First-principles data

Formula  Symmetry  Case  observed  Method  Remark  Result
trigonal Ti2Si3C5  P3m1, No. 156  -  -  r2SCAN  -  density 3.490 g/cm³; mean distance to the nearest neighbour 1.922 Å; lattice constant a 3.176 Å; lattice constant c 13.07 Å; mean distance from the Ti site to its 4 nearest neighbours 2.001 Å
trigonal HfSi3C4  P3m1, No. 156  external pressure of 5 GPa  -  r2SCAN  -  change in volume -2.379 %
rhombohedral SrMgS2  R-3m, No. 166  +2% strain along [11-20], no Poisson relaxation  -  PET-MAD-S 1.6 (machine-learned potential)  without LO-TO splitting  highest zone-center phonon frequency 280 cm-1
trigonal TiSiC2  P3m1, No. 156  -  -  PBE  -  mean electron effective mass 0.75 m_e
wurtzite GaAs  P63mc  -  GaAs (zincblende, F-43m): bulk modulus 74.8 GPa  LDA  -  bulk modulus 74 GPa
cubic Sb  Pm-3m, No. 221  -  Sb (trigonal, R-3m): bulk modulus 38.7 GPa (single crystal, 298 K, Reuss value from single-crystal elastic constants)  PBEsol  -  bulk modulus 65 GPa
GaN  -  -1.2% (11-20) biaxial strain  unstrained GaN (wurtzite, P63mc): band gap 3.5 eV (300 K)  PBE0@PBE  -  calculated band gap 3.69 eV
PtPdTe4  P21/c  -  -  rev-vdW-DF2  -  formation energy -0.28 eV/atom
cubic WO3  -  -3% (110) biaxial strain  -  PBE  -  energy relative to the unstrained cell 37.56 meV/atom; mean in-plane stress, positive in tension -14.63 GPa
Co3IrSi8  Cmmm  at 4 GPa  -  PBEsol  -  density of states within about 0.4 eV of the Fermi level 0.336 states/eV per atom
SrPbTi2O6  P4/mmm  at 12 GPa  -  PBEsol  doubtful  mean electron effective mass 0.57 m_e
NbSSe  -  sheet, isotropic in-plane strain of +3%  -  r2SCAN  -  density of states within about 0.2 eV of the Fermi level 1.023 states/eV per atom; energy relative to the unstrained cell 24.25 meV/atom; mean in-plane stress, positive in tension 3.734 N/m
SrMg2Bi2  P-3m1  +2.4% uniaxial strain along [11-20]  -  PET-OMAD-S+D3(BJ) (machine-learned potential)  -  volume 30.0 Å³/atom
tetragonal CdSnP2  P-4m2, No. 115  external pressure of 2 GPa  -  MACE-MPA-0 (machine-learned potential)  without LO-TO splitting  highest zone-center phonon frequency 311 cm-1
rhombohedral SbGaS3  R3c, No. 161  external pressure of 0.5 GPa  -  PBE  doubtful  mean electron effective mass 0.84 m_e
cubic Si3N4  -  +0.5% (001) biaxial strain  unstrained Si3N4 (P63/m): volume 10.42 Å³/atom (diffraction)  PBEsol  -  volume 8.3 Å³/atom
tetragonal SrZnOsO4  I4mm, No. 107  -  -  r²SCAN+SOC  -  calculated band gap 0.00 eV
rhombohedral NdAlO3  R-3c, No. 167  -  -  r2SCAN  doubtful: the cell isn't fully relaxed  net magnetic moment 0.60 μB/atom
cubic AgPO3  Fd-3m, No. 227  -  -  PET-MAD-S 1.6+D3(BJ) (machine-learned potential)  -  longitudinal speed of sound in a polycrystal 7.470 km/s; transverse speed of sound in a polycrystal 3.947 km/s; elastic Debye temperature 618.0 K
Li3Ag2F5  Immm  -  -  PBEsol  -  lowest optical phonon at the zone centre (negative if imaginary) -96.07 cm⁻¹
Ca3Mn2O7  Cmc21  +3% uniaxial strain along [001], other dimensions held  -  mBJ  -  net magnetic moment 0.50 μB/atom
tetragonal TiNbO4  I41/a, No. 88  -  -  PBEsol  -  volume 10.1 Å³/atom
ZrO2  P42/nmc  -  Young's modulus 200 GPa (tetragonal, ceramic); ZrO2 (monoclinic, P21/c): shear modulus 96 GPa (polycrystal, 298 K)  vdW-DF-cx  -  shear modulus (Hill average) 83.85 GPa; Young's modulus (Hill average) 221.0 GPa; elastic constant C11 372.1 GPa; elastic constant C12 223.9 GPa; elastic constant C13 77.46 GPa
AlVS4  I-4  on the lattice of AlVSe4  -  PBEsol  -  calculated smallest direct gap 0.941 eV
HfTaNbSi6  P2  -  -  PBEsol  -  formation energy -0.62 eV/atom
YCuOS  Pmm2  +2.4% biaxial strain in the (001) plane, other dimensions held  -  PBEsol  doubtful  mean in-plane stress, positive in tension 6.189 GPa
rhombohedral InGaPAs  R3m, No. 160  +1% biaxial strain parallel to (0001), zero out-of-plane strain  -  PET-OMat-S (machine-learned potential)  -  energy relative to the unstrained cell 2.272 meV/atom; mean in-plane stress, positive in tension 1.412 GPa
trigonal InB2N3  P3m1, No. 156  uniaxially strained by -3.6% along [0001]  -  PBEsol  -  volume 8.5 Å³/atom
trigonal NaAgCl2  P-3m1, No. 164  -  -  LDA  -  volume 20.1 Å³/atom
tetragonal Fe8Co7Ni  P4/mmm, No. 123  -3% (001) biaxial strain  -  PBE  -  lattice constant a 2.762 Å; lattice constant c 23.80 Å; density 8.395 g/cm³; mean distance to the nearest neighbour 2.450 Å; shortest distance from Ni to its first shell of neighbours 2.505 Å; longest distance from Ni to its first shell of neighbours 2.505 Å
Ti4N4SO  Cm  +4.5% shear strain between [100] and [010]  -  HSEsol  -  calculated smallest direct gap 2.937 eV
ScAuGe  P63mc  +3% biaxial strain in the (11-20) plane  -  PBEsol  -  energy relative to the unstrained cell 14.71 meV/atom; mean in-plane stress, positive in tension 4.066 GPa